Calculated properties

Calculations on Sr2Mo3WS12 (C2) with mBEEF yield a calculated band-gap energy of 0.7 eV. With HISS+SOC, we obtain for MgHg2SeTe2 (Cm) a calculated band-gap energy of 0.9 eV. Calculations on the (110) surface of tetragonal TiNbCN (I4_1md) (film thickness 6.1 Å) with r²SCAN+SOC yield a calculated band-gap energy of 0.0 eV. With SCAN, we obtain for the (101) surface of tetragonal TlS (I4/mcm) (film thickness 10.2 Å) a calculated band-gap energy of 1.4 eV. When bulk TlS (I4/mcm) is measured, the band gap is 0.94 eV (thermal gap from electrical transport). With hybrid DFT (HSE06), we obtain for the (100) surface of tetragonal CaIr2GaSi (P4/nmm) (film thickness 6.2 Å) a calculated band-gap energy of 0.0 eV. Calculations on Cu8GaAl2 (P-1) with hybrid DFT (HSE06) yield a calculated band-gap energy of 0.0 eV. Calculations on the (11-20) surface of ZrNbCGe (P-3m1) (8.1 Å film) with hybrid DFT (HSE06) yield a calculated band-gap energy of 0.0 eV. With hybrid DFT (HSE06), we obtain for the (110) surface of tetragonal BaIr8P4 (I4/m) (film thickness 7.3 Å) a calculated band-gap energy of 0.0 eV. Calculations on the (001) surface of monoclinic CoCu2Al4 (C2/m) (film thickness 8.0 Å) with DFT (PBEsol) yield a calculated band-gap energy of 0.0 eV. With DFT (PBEsol), we obtain for orthorhombic LaSeO (Cmce) a calculated band-gap energy of 0.4 eV. With r²SCAN+D3(BJ), we obtain for the (110) surface of orthorhombic NaCNS (Pnma) (film thickness 9.6 Å) a calculated band-gap energy of 3.8 eV. Calculations on an isolated sheet of monoclinic Hf2TaS5Te (Cm) (1 layer thick) with MS-PBEl yield a calculated band-gap energy of 0.0 eV. With DFT (PBEsol), we obtain for the (11-20) surface of trigonal Ir2InO6 (P-31m) (film thickness 7.7 Å) a calculated band-gap energy of 0.0 eV. Calculations on Ge2Te3 (P-31m) with DFT-LDA yield a calculated band-gap energy of 0.0 eV. With hybrid DFT (HSE06), we obtain for the (10-10) surface of HfZrSn (P-62m) (6.7 Å film) a calculated band-gap energy of 0.0 eV. With SOGGA, we obtain for the (010) surface of orthorhombic LaCrSe3 (Pnma) (film thickness 5.9 Å) a calculated band-gap energy of 0.0 eV.